DFT results

Formula  Space group  System  Method  Remark  Result  observed
GaS  P63/mmc  started as NiAs type  HSE06+D3(BJ)  doubtful: it includes the strain energy of another functional's geometry  energy relative to the R-3m structure 341.2 meV/atom  -
AgGa₄AlSe₈  P-42m, no. 111  -  HSE06 hybrid DFT  -  theoretical smallest direct gap 1.718 eV  -
La₂GaFeO₆  R-3, no. 148  -  optB86b-vdW  not the ground state  largest spin moment on one atom 3.950 μB  -
La4Cu2AuGe  Pmm2  -  MACE-MPA-0 (machine-learned potential)  -  shear modulus (Hill average) 11.55 GPa; Young's modulus (Hill average) 31.90 GPa; highest zone-centre vibration of the computed cell 139.5 cm⁻¹; energy of mixing from La4Au3Ge and La4Cu3Ge in the Pmm2 structure 1.845 meV/atom; Poisson's ratio (Hill average) 0.381; longitudinal speed of sound in a polycrystal 2.849 km/s  -
MgPt₄ZnSb  P4/mmm, no. 123  -  r2SCAN meta-GGA  -  resistivity from phonons at 300 K (in the basal plane) 6.437 μΩ cm; resistivity from phonons at 300 K (along c) 4.537 μΩ cm; electron-phonon coupling constant λ 0.210; electrons' mean free path at 300 K 24.30 nm  -
Y₂SbO₂  I4/mmm, no. 139  -  GGA-PBEsol  without LO-TO splitting  highest zone-center phonon frequency 545 cm-1  -
Nb₂CSb MAX phase  P6₃/mmc, no. 194  -  LAK  -  volume 16 Å³/atom  -
TiNb₃  Fm-3m, no. 225  -  GGA-PBEsol  without LO-TO splitting  highest zone-center phonon frequency 220 cm-1  -
Nb₂IrPt₅  I4/mmm, no. 139  -2% uniaxial strain along [100]  r2SCAN+SOC  -  volume 15 Å³/atom  -
TiNiPt₅  P4/mmm, no. 123  -  AM05  -  density of states within about 0.2 eV of the Fermi level 1.498 states/eV per atom; spin polarisation near the Fermi level -17.85 %; largest spin moment on one atom 0.557 μB  -
La2Rh3Ni  R-3m  -  r2SCAN meta-GGA  -  lattice constant a 5.474 Å; lattice constant c 12.50 Å; density 9.910 g/cm³; mean distance to the nearest neighbour 2.748 Å  -
V₂MoWO₁₀  P-4, no. 81  -  rVV10  not the ground state  volume 13 Å³/atom  -
Sc2NbB6  P6/mmm  -  DFT-LDA  -  formation energy -1.0 eV/atom  -
In2PSb  Pmn21  -  HSE06 hybrid DFT  -  theoretical smallest direct gap 0.180 eV  -
ScRuCo₂C  P4/mmm, no. 123  +2% biaxial strain in the (001) plane, other dimensions held  HSE06 hybrid DFT  -  density of states within about 0.2 eV of the Fermi level 0.288 states/eV per atom; spin polarisation near the Fermi level 32.09 %; largest spin moment on one atom 1.815 μB  -
I  P2/c, no. 13  +2% biaxial strain in the (001) plane, other dimensions held  DFT-LDA  without LO-TO splitting  highest zone-center phonon frequency 149 cm-1  unstrained I (Cmce): highest zone-centre phonon 189.7 cm⁻¹ (Raman spectroscopy)
ZrRuPdSi2  I-4m2  -  LAK  -  formation energy -0.7 eV/atom  -
CaScCo₂Pb₂  P-3m1, no. 164  -  r2SCAN+rVV10  -  volume 21 Å³/atom  -
LiAlSnS4  I-4  -  r2SCAN meta-GGA  -  mean electron effective mass 0.51 m_e  -
Y4PNS2  P2/m  -  GGA-PBEsol  -  density of states within about 0.2 eV of the Fermi level 0.295 states/eV per atom; shear modulus (Hill average) 72.12 GPa; Young's modulus (Hill average) 177.0 GPa; Poisson's ratio (Hill average) 0.227; longitudinal speed of sound in a polycrystal 6.392 km/s; transverse speed of sound in a polycrystal 3.798 km/s  -
YPdP  F-43m  -  GGA-PBEsol  -  volume 20 Å³/atom  -
ZrRuAg₂  I4/mmm, no. 139  -  GGA-PBEsol  -  lowest optical phonon at the zone centre (negative if imaginary) 122.4 cm⁻¹; resistivity from phonons at 300 K (in the basal plane) 25.30 μΩ cm; resistivity from phonons at 300 K (along c) 12.59 μΩ cm; electron-phonon coupling constant λ 0.180; electrons' mean free path at 300 K 12.82 nm  -
SbNS₂F₆  C2/m, no. 12  at 2 GPa  rVV10  without LO-TO splitting  highest zone-center phonon frequency 1480 cm-1  -
Al₂PSb  R3m, no. 160  at 2 GPa  revM06  -  theoretical smallest direct gap 2.424 eV  -